RPBE predicts that B2 iron monoaluminide has a site-resolved spin magnetic moment of Fe of 1.29 μB. Experiment gives it an ordered moment of 0 μB (for Fe). DFT-PBE predicts that perovskite KCoF3 (Pm-3m) (remark: in its own antiferromagnetic order) has a magnetic moment per atom of 0.0 μB per atom. DFT-PBEsol gives NdPO4 (P21/c) a lattice constant a of 6.378 Å, a unit-cell parameter b of 6.963 Å, a c-axis length of 8.110 Å and an angle β between lattice vectors a and c of 126.02 degrees. Measurements on it find b = 6.956 Å (powder X-ray diffraction, on the paper's own axes). DFT-PBEsol gives Heusler GaVMn2 a lattice constant a of 5.736 Å. Experiment gives it a = 5.905 Å (polycrystal, X-ray diffraction). r2SCAN+rVV10 gives hexagonal tungsten carbide (#187) a polycrystalline shear modulus G of 301 GPa, a polycrystalline Young's modulus E of 726 GPa, a Poisson coefficient ν in the isotropic approximation of 0.205, a stiffness matrix element C11 of 748 GPa, a stiffness matrix element C12 of 247 GPa and a stiffness matrix element C13 of 178 GPa. Experimentally, WC (P-6m2) has a shear modulus of 282 GPa (hexagonal), a Young's modulus of 710 GPa, a Poisson's ratio of 0.22 (hexagonal), a C11 of 720 GPa (single crystal, ultrasonic pulse-echo), a C12 of 254 GPa (single crystal) and a C13 of 267 GPa (single crystal). BLYP predicts that K2Mn(SO4)2·2H2O (#2) (remark: in its own antiferromagnetic order) has a magnetic moment per atom of 0.0 μB per atom. rev-vdW-DF2 predicts that ytterbium phosphate (#141) has a formation energy of -2.9 eV per atom. As measured, YbPO4 (I41/amd) has a formation enthalpy of -1937 kJ/mol (powder, 298 K, oxide-melt drop solution calorimetry). DFT-r2SCAN predicts that B20 CoSi (P213) has a formation energy of -0.5 eV per atom. In experiments on it, the formation enthalpy is -100 kJ/mol, or -0.52 eV/atom (298 K).